Calculated properties

## WMoSe4 (P-6m2), -2% biaxial strain in the (0001) plane
GGA-PBEsol results
calculated band gap: 0.9 eV
observed: Mo0.5W0.5Se2 (monolayer, P63/mmc): optical gap 1.65 eV (monolayer, 12 K, photoluminescence)

## hexagonal PdS2 (P6_3/mmc, hexagonal)
optB86b-vdW results
calculated band gap: 0.0 eV
observed: PdS2 (Pbca): band gap 0.7 eV